Simulation summary

crystal	space group	system	theory	remark	calculated band gap [eV]	experiment
Al3AsSb2	P3m1, trigonal	-3% (10-10) biaxial strain, out-of-plane dimension fixed	PBE+D3	-	0.43	-
ordered Mg0.25Hg0.75S0.75Se0.25	Pm, monoclinic	-	optB88-vdW	-	0.19	-
MgHg4Se5	I-4m2	-	PBE0	-	0.85	-
boron phosphide	F-43m, cubic	using the BAs cell parameters	PBE0	-	2.97	unstrained BP (F-43m): band gap 2.0 eV (298 K)
Zr2CN	P-1, triclinic	-	LDA (VWN)	-	0.00	-
AlWTi	Fmm2, orthorhombic	-	LAK	-	0.00	-
cadmium chloride	R-3m, rhombohedral	-	PBE+D3	-	3.40	band gap 6.4 eV (single crystal, near-normal-incidence reflectance)
GaInNAs	Pm, monoclinic	+0.5% uniaxial strain parallel to [010]	PBE	-	0.00	-
silicon carbide	R-3m, rhombohedral	-	AM05	-	0.32	SiC (6H, P63mc): band gap 3.02 eV (298 K)
Co4MoTi	P-6m2, hexagonal	+2.4% [0001]/[1-100] shear strain	PBE	-	0.00	-
ordered Ge2.5Si0.5N4	R-3m, rhombohedral	(10-10)-plane biaxial strain: -1%	HSE06@PBE	-	3.42	-
Si8CGe7	C2	+0.75% biaxial strain in the (001) plane	PBEsol	-	0.25	-
wurtzite cadmium telluride	-	+2.25% [0001]/[1-100] shear strain	PW91	-	0.59	CdTe (P63mc): band gap 1.47 eV (film, UV-Vis absorption)
cubic ZrO2	Fm-3m	at 3 GPa	PBE0	-	5.84	ZrO2 (cubic fluorite, Fm-3m) at ambient pressure: band gap 5.8 eV (indirect)
ordered Cd0.2Zn0.8S	R3m, rhombohedral	under uniaxial strain of +2% in the [0001] direction, other dimensions fixed	LDA	-	1.47	Cd0.2Zn0.8S (alloy, F-43m): band gap 3.25 eV (film, 190 nm, optical absorption)
EuReSbBi	I4/mmm, tetragonal	-	PBEsol	-	0.00	-
zinc-blende ZnS	-	-	HSE06@PBE	-	3.40	band gap 3.7 eV (sphalerite, 0 K)
B6N5P	Amm2, orthorhombic	-	GFN1-xTB (tight binding)	-	0.00	-
MnSe2O6	P21/c	+3% uniaxial strain along [001], other dimensions held	r²SCANh	-	2.60	-
ordered LiTa0.5Nb0.5O3	R-3, rhombohedral	(0001)-plane biaxial strain: +1.2%	PBEsol0	-	4.96	-
Ti2AlN	P63/mmc	-3% biaxial strain in the (0001) plane	BLYP	-	0.00	unstrained Ti2AlN (MAX phase, P63/mmc): band gap 0 eV (a metal, no gap)
grattarolaite (Fe3PO7)	R3m	-1.5% biaxial strain in the (0001) plane	PBE	not the ground state; doubtful: the gap is so narrow that the bands may be crossed or inverted	0.12	-
Ir3RuGeSi3	R3, rhombohedral	-	PBEsol	-	0.00	-
ordered Na0.5Li0.5NbO3	R3, rhombohedral	-	HSE06@PBE	-	5.97	-
TaWCN	Pm, monoclinic	(001)-plane biaxial strain: +4.5%	r2SCAN	-	0.00	-
wurtzite beryllium oxide	-	+0.8% uniaxial strain parallel to [0001]	PBEsol	-	7.42	unstrained BeO (wurtzite, P63mc): band gap 10.5 eV (approximate value)
FeCoN2	P-4m2, tetragonal	-	PBE	-	0.00	-
In2GaAl3S9	-	sheet	PW91	-	1.84	-
RuNbSr2O6	C2/m, monoclinic	-	PBE	-	0.00	-
TiMg2SiO6	R-3, rhombohedral	R-3 ordered phase, 100% dissimilar pairs	mBJ	-	4.48	-
ordered CdS0.5Se0.5	Cm, monoclinic	+3% [100]/[010] shear strain	HSE06@PBE	-	1.56	-
rhombohedral lanthanum chromite	-	-	PBE	not the ground state	0.82	LaCrO3 (orthorhombic, Pnma): optical gap 3.4 eV (optical measurement)